Simulation summary

GeO6Si2 [C2, #5], (001) in-plane biaxial strain of +2.4% by rigid-ion Morse (force field) → volume per atom 14 Å3/atom
In5AlAs6 [Cm], +1.5% uniaxial strain along [100] by GGA-PBE → total energy per atom referenced to zero strain 1.528 meV atom⁻¹, σ_uniaxial (tensile > 0) 1.143 GPa
rhombohedral bismuth ferrite by MACE-MPA-0 (machine-learned potential) → volume per atom 13 Å3/atom [measured: volume 12.48 Å³/atom (diffraction)]
CrO (chromium(II) oxide) [P42/mmc, #131], (001) in-plane biaxial strain of +1.6%, no out-of-plane cell relaxation by SCAN → electron band mass 0.92 m₀
L12 Ir3Ta, (001) in-plane biaxial strain of +2.25% by r2SCAN meta-GGA → softest optical mode frequency at q = 0 (negative if unstable) 104.9 1/cm
CaTiO2Se [P4/mmm] by HSE06 hybrid DFT → theoretical lowest direct bandgap 2.061 eV
AlB2-type yttrium diboride [P6/mmm, #191] by GGA-PBE → DOS within ~0.2 eV of E_F 0.316 states/eV per atom, Fermi velocity averaged over the Fermi surface 6.142 10⁵ m/s
LiV2O4 [Fd-3m] by r2SCAN meta-GGA → volume per atom 10 Å3/atom [measured: volume 10.00 Å³/atom (295 K, diffraction)]
AlGa2O6Sc [R3, #146] by PBEsol0 → theoretical energy gap 6.7 eV
rock-salt NbC [Fm-3m] by PET-OMAD-S (machine-learned potential) → bulk modulus 265 GPa [measured: bulk modulus 296 GPa]
GaInO6Sc2 [P-6m2, #187] by GGA-PBEsol → volume per atom 12 Å3/atom
Al12MoTi2W [P4/mmm, #123] by r2SCAN meta-GGA → theoretical energy gap 0.0 eV
ZnTe (zinc telluride), (001) in-plane biaxial strain of +1.5% by PBE+D3 → total energy per atom referenced to zero strain 2.198 meV atom⁻¹, direction-averaged in-plane stress σ_ip (positive for tension) 0.843 GPa
Ag2Se (silver selenide) [I4/mmm, #139], (001) in-plane biaxial strain of +1%, no out-of-plane cell relaxation by GGA-PBE → ⟨d_NN⟩ 2.808 angstrom, minimum first-shell coordination distance d_min of Ag 2.808 angstrom, largest Ag–ligand distance in the first coordination shell 2.808 angstrom
SSeTe5Zn7 [Cm, #8] by WC → E_f -0.4 eV atom⁻¹
GeNi2Si [Pmc21, #26] by GGA-PBEsol → Fermi-level density of states 0.282 states/eV per atom
AlGa6N7 [C2/m, #12], (100) in-plane biaxial strain of -0.5% by GGA-PBE → total energy per atom referenced to zero strain 0.562 meV atom⁻¹, direction-averaged in-plane stress σ_ip (positive for tension) -1.915 GPa
S (sulfur) [Pm-3m, #221], uniaxially strained by +1.5% along [111] by GGA-PBE (remark: doubtful: the k-mesh, or the interpolation on it, may be too coarse) → total energy per atom referenced to zero strain -0.447 meV atom⁻¹, σ_uniaxial (tensile > 0) 0.086 GPa
CoSe (cobalt(II) selenide) [P63/mmc, #194], P = 1.5 GPa by PET-OMat-S (machine-learned potential) → softest optical mode frequency at q = 0 (negative if unstable) 88.59 1/cm
GeSi2 [P3m1], -1% uniaxial strain along [0001] by GFN1-xTB (tight binding) → volume per atom 23 Å3/atom
AgBr3Li2 [C2/m, #12] by SevenNet-0+D3(BJ) (machine-learned potential) → bulk modulus 33 GPa
NbO4W [Pmn21, #31], (001) in-plane biaxial strain of +1.2% by GGA-PBE → volume per atom 12 Å3/atom
OSe2Y2 [Pnma, #62] by MACE-MPA-0+D3(BJ) (machine-learned potential) → E_f -2.6 eV atom⁻¹
Hg2S3Zn [I-4m2, #119] by Stillinger-Weber (force field) → bulk modulus 75 GPa